First-principles data

[DFT-PBE] ordered CdSe0.75Te0.25 in P3m1, No. 156: energy of formation = -0.6 eV/atom
[DFT (LDA)] Pb3Si3C4Ge2 in P3m1, No. 156, -1% uniaxial strain parallel to [1-100]: density of states within about 0.4 eV of the Fermi level = 0.184 states/eV per atom
[DFT-r2SCAN] ordered Ga0.25Al0.75N in P-43m, No. 215, +5.4% shear deformation between [001] and [110]: calculated band gap = 3.7 eV; vs experiment: Ga0.25Al0.75N (alloy, wurtzite, P63mc): band gap 5.25 eV (film, 300 K, deep-UV photoluminescence)
[DFT-PBE] ordered ZrSi0.75Ge0.25 in P2/m, No. 10: volume = 19 Å³/atom
[PET-OMat-S (machine-learned potential)] MgFePd in Imma: energy of formation = -0.2 eV/atom
[SevenNet-l3i5 (machine-learned potential)] CuCo in Pm-3m, No. 221: energy of formation = 0.2 eV/atom
[DFT-r2SCAN] Sc2GaAlO6 in P-6m2, -1.5% uniaxial strain along [1-100]: lattice constant a = 3.222 Å, lattice constant c = 11.69 Å, density = 4.420 g/cm³, mean distance to the nearest neighbour = 1.933 Å, shortest distance from O to its first shell of neighbours = 1.858 Å, longest distance from O to its first shell of neighbours = 2.133 Å
[WC] PtNi3 in P-6m2, No. 187: net moment = 0.6 μB/atom; vs experiment: Ni0.75Pt0.25 (alloy): saturation moment per atom 0.44 μB
[PET-OMat-S (machine-learned potential)] Nb4CN3 in Pm-3m: lowest optical phonon at the zone centre (negative if imaginary) = -239.7 cm⁻¹
[DFT-PBE] ordered AlP0.875As0.125 in Pmm2, No. 25, +2% [010] uniaxial strain, lateral dimensions fixed (remark: doubtful): mean electron mass = 0.34 m_e
[HSE06@PBE] thallium gallium disulfide in P-6m2, No. 187: calculated band gap = 0.9 eV; vs experiment: TlGaS2 (monoclinic layered, C2/c): band gap 2.46 eV (300 K)
[DFT (LDA)] ordered Cd0.75Zn0.25S in P-43m, No. 215, at a pressure of 3 GPa (remark: doubtful): mean electronic relative permittivity = 6.458
[SCAN] SnMgO2 in Amm2, No. 38: calculated smallest direct gap = 1.500 eV
[DFT-PBE] ordered Mg0.5Hg0.5F2 in Cmmm, No. 65, (100) in-plane biaxial strain of -0.8%: energy relative to the unstrained cell = 1.376 meV/atom, mean in-plane stress, positive in tension = -1.693 GPa
[CHGNet 0.3.0 (machine-learned potential)] TiSiC2 in P63mc, No. 186, at a pressure of 12 GPa (remark: without LO-TO splitting): top optical phonon = 803 cm-1
[DFT-HSE06] chromium(III) selenide in R-3, No. 148, +0.75% uniaxial strain parallel to [0001]: net moment = 0.0 μB/atom
[DFT (LDA)] ordered W0.5Mo0.5SSe in P3m1, No. 156: hole mass (harmonic mean over directions) = 0.712 m_e
[DFT-r2SCAN] MgPbO2 in P4mm, on the lattice of MgSnO2: calculated band gap = 2.3 eV
[PET-MAD-S 1.6 (machine-learned potential)] ordered CdS0.5Se0.5 in Cm, No. 8, +4.5% shear deformation between [100] and [010]: energy relative to the unstrained cell = 2.335 meV/atom, shear stress = 0.597 GPa
[DFT (LDA)] ordered GaP0.5As0.5 in Pmm2, No. 25: energy relative to the Pm order with 56% unlike pairs = 2.027 meV/atom
[DFT-PBE] Ru2WTi in P4/mmm, No. 123, (001) in-plane biaxial strain of -4.5%: calculated band gap = 0.0 eV
[DFT-PBEsol] cubic MoBaO3, at a pressure of 4 GPa: lattice constant a = 3.985 Å, density = 7.378 g/cm³, mean distance to the nearest neighbour = 2.158 Å, shortest distance from Ba to its first shell of neighbours = 2.818 Å, longest distance from Ba to its first shell of neighbours = 2.818 Å, change in volume = -1.923 %; vs experiment: MoBaO3 (perovskite type, Pm-3m) at ambient pressure: a = 4.04 Å, density 7.079 g/cm³ (X-ray cell volume)
[DFT-PBE] ordered Cd0.5Hg0.5O in P4/mmm, No. 123, (001) in-plane biaxial strain of -1.5%: strain normal to the (001) plane = 2.328 %
[DFT-r2SCAN] HfFeO3 in R-3, No. 148 (remark: doubtful: it includes the strain energy of another functional's geometry): energy of formation = -2.7 eV/atom